Simulation summary

Crystal	Symmetry	System	Theory	Remark	Result	lab value
Li$_2$GaVO$_4$	#82	-	HSEsol	-	lowest zone-center optical phonon frequency (negative if imaginary) 209.9 cm⁻¹	-
LuTaN$_2$O	#26	-	HISS+SOC	-	calculated min. direct gap 3.645 eV	-
Cs$_2$HgGeCl$_6$	#225	-	HSE06	-	density 4.139 g/cc; ⟨d$_{NN}$⟩ 2.865 Å; lattice parameter a 10.64 Å; avg. NN distance at the Hg site (6 neighbors) 2.689 Å	-
K$_2$Ca$_2$I$_5$Br	#1	-	PBEsol	-	bulk modulus B$_0$ 14 GPa	-
Rb$_2$YScSe$_4$	#10	-	r2SCANh	-	mean atomic volume 29.1 Å3/atom	-
CoSb2-type IrN$_2$	-	under uniaxial strain of -0.75% in the [100] direction	PET-OMat-S (machine-learned potential)	-	strain energy E$_s$ 1.104 meV/atom; tension-positive uniaxial stress -5.049 GPa	-
Cs$_2$NbOCl$_5$	#107	-	PBEsol	-	mean atomic volume 29.3 Å3/atom	-
LaPdSi	#187	+2.4% [1$\bar{1}$00] uniaxial strain, lateral dimensions fixed	PBEsol	-	calculated band gap E$_g$ 0.00 eV	-
BaMn$_2$Bi$_2$	#139	under 0.5 GPa	r2SCAN	-	largest on-site spin moment 4.367 μB	BaMn2Bi2 (ThCr2Si2-type, I4/mmm) at ambient pressure: ordered moment = 3.83 μB (single crystal, for Mn, 4 K, single-crystal neutron diffraction)
CuIn$_3$Sb$_2$S$_2$	#115	-	r2SCAN	-	formation enthalpy -0.36 eV per atom	-
BeMg$_4$Se$_5$	#82	with the lattice vectors of BeCd$_4$Se$_5$	PBEsol	-	lowest zone-center optical phonon frequency (negative if imaginary) 87.86 cm⁻¹; average electronic part of the relative permittivity 5.087; orientationally averaged refractive index in the long-wavelength limit 2.255; extraordinary minus ordinary refractive index 0.003	-
Cd$_7$S$_2$Se$_2$Te$_3$	#12	-	r2SCAN	-	D(E) averaged from about 0.4 eV below to about 0.4 eV above E$_F$ 0.175 states/eV per atom	-
Na2PSe4Tl	I-42m	-	r2SCAN	without LO-TO splitting	highest Γ-point phonon frequency 417 cm⁻¹	-
CaCuO2	P4/mmm	-	r2SCAN	-	mean atomic volume 11.6 Å3/atom	-
TiAg	P4/mmm	-	PBEsol+DMFT	-	calculated band gap E$_g$ 0.00 eV	-
Rb$_2$TaSI$_5$	#107	-	r2SCAN	-	formation enthalpy -1.28 eV per atom	-